Computed values

Crystal	Symmetry	System	Method	Average volume per atom [Å^3/atom]	lab value
AgCd2InSe4 (silver cadmium indium selenide)	#8	-	HSE06 hybrid DFT	29	-
La-Rh-Pt-Pb compound La2RhPt3Pb4	#115	-	DFT (PBEsol)	24	-
DyRu2Si2	I4/mmm	-	PET-OMat-S (machine-learned potential)	17	volume = 16.04 Å³/atom (diffraction)
Se6SnTe2Zr3	#1	at 1 GPa	r2SCAN+D3(BJ)	27	-
Cu-Ni-Al compound Cu4NiAl5	#123	-	r2SCAN meta-GGA	13	-
Hf4Ir3Pt4RhZn4	#215	-	SCAN+rVV10	15	-
Al2BIn3Sb6	#156	-	r2SCAN meta-GGA	30	-
InGa5Te3Se3	Cm	-	PET-OMat-S+D3(BJ) (machine-learned potential)	28	-
RbAlBiH (rubidium aluminum bismuth hydride)	#156	-	SG4	27	-
MgBiF6 (magnesium bismuth fluoride)	#166	at 8 GPa	OFR2	12	-
C10H8Br2Cl2Sb2Pt	#2	-	r2SCAN+D3(BJ)	15	-
Ag3AlF8	C222	+2% uniaxial strain along [100]	DFT (PBEsol)	16	-
CuCd2ScTe4	I-42m	-	HSE06 hybrid DFT	33	-
Al3As4In4P3	#160	at 1.5 GPa	GFN1-xTB (tight binding)	24	-
CaTaN2	I41/amd	-	r2SCAN meta-GGA	12	-
BGa5InN7	#160	-	PET-OMAD-S (machine-learned potential)	11	-